r2SCAN meta-GGA run on FeCoNi intermetallic (I4mm, No. 107) finished: net magnetization = 1.79 μ_B/atom; vs expt.: Fe0.3333Co0.3333Ni0.3333 (alloy, Fm-3m): saturation moment per atom = 1.7 μB (5 K, SQUID magnetometry)
r2SCAN meta-GGA run on GeTi2O4 (Fd-3m, No. 227) finished: net magnetization = 0.28 μ_B/atom
DFT (PBE) run on Ca3SbVO7 (I4mm, No. 107) finished: net magnetization = 0.14 μ_B/atom
PBE+U run on alpha-GdB3O6 finished: net magnetization = 0.70 μ_B/atom
r2SCAN meta-GGA run on strontium titanium hafnium oxide (SrTi2HfO6) (R32, No. 155) finished: net magnetization = 0.19 μ_B/atom
DFT (PBE) run on Fe4CoPtNi4 intermetallic (Pm, No. 6), biaxially strained by +4.5% in the (001) plane, cell otherwise fixed finished: net magnetization = 1.59 μ_B/atom
PBE+U run on calcium manganese oxide (Ca3Mn2O5) (Immm, No. 71) finished: net magnetization = 0.83 μ_B/atom
DFT (PBEsol) run on PbLaFeTiO6 (F-43m) finished: net magnetization = 0.10 μ_B/atom
DFT (PBEsol) run on CoAgAl2 intermetallic (P4/mmm, No. 123), biaxial ε∥ = -2%, (001) plane finished: net magnetization = 0.11 μ_B/atom
WC run on Co5Cu (P-3m1), -1.6% biaxial strain in the (0001) plane finished: net magnetization = 1.34 μ_B/atom
DFT-LDA run on ordered MnSe0.5Te0.5 (C222, No. 21) finished: net magnetization = 0.00 μ_B/atom
DFT (PBEsol) run on strontium zirconium manganese oxide (Sr2ZrMnO6) (P4/mmm, No. 123) finished: net magnetization = 0.30 μ_B/atom